DFT results

DFT-r2SCAN run on SnPdRh (013) (No. 62) finished: E_vac − E_F = 4.74 eV
DFT-r2SCAN run on TiZnN₂ (No. 129) finished: ΔH_f = -1.03 eV/atom
DFT-PBEsol run on MoPt₂O₇ (001) (No. 14) (remark: may be polar) finished: surface energy per unit area = 1.71 J/m^2
DFT-r2SCAN run on Mo₂N (No. 194), spin polarization neglected finished: V/N = 12.0 Å3/atom; vs experimental value: Mo2N (I41/amd): volume = 11.76 Å³/atom (diffraction)